## half-Heusler NbFeSb
r2SCANh results
calculated direct band gap: 2.03 eV

## NbI5 [#2]
PBE results
heat of formation: -0.44 eV/atom
experiment: NbI5 (phase not stated): formation enthalpy -64.6 kcal/mol, or -0.467 eV/atom (298 K)

## TiBr4 [Pa-3]
HSE06+D3 results
calculated direct band gap: 3.89 eV

## wurtzite InN [#186]
HSEsol results
highest vibrational frequency at Γ including longitudinal-transverse optical splitting: 625 cm-1
experiment: zone-centre LO phonon 586 cm⁻¹ (wurtzite, 300 K, A1, Raman scattering)

## B3 AlP
LAK results
longitudinal sound speed: 8.46 km/s
transverse sound velocity v_t: 4.94 km/s
characteristic Debye temperature Θ: 589 K
experiment: Debye temperature 687 K (300 K)

## Nb3Au [#223]
r²SCAN results
net spin moment: 0.17 Bohr magnetons per atom

## orthorhombic LaGaO3 [Pnma]
r2SCAN+D3 results
mean atomic volume: 11.7 Å³ per atom
experiment: volume 11.74 Å³/atom (diffraction)

## PbB4O7 [#31]
PBEsol results
mean atomic volume: 8.5 Å³ per atom
experiment: volume 8.58 Å³/atom (293 K, diffraction)

## SrGa2S4 [#70]
revPBE+D3 results
remark: of the electrons alone, at long wavelengths
refractive index: 2.32
double refraction: 0.251

## Pb7Bi4Se13 [#12]
HSEsol results
mean atomic volume: 28.5 Å³ per atom
experiment: volume 28.43 Å³/atom (100 K, diffraction)

## MgB4 [Pnma]
r2SCANh results
heat of formation: -0.17 eV/atom
experiment: formation enthalpy -71.93 kJ/mol (calorimetry)

## beta-LiGaO2
r2SCAN+D4 results
elastic stiffness coefficient c33: 165 GPa
elastic stiffness coefficient c44: 53.3 GPa
elastic stiffness coefficient c66: 53.8 GPa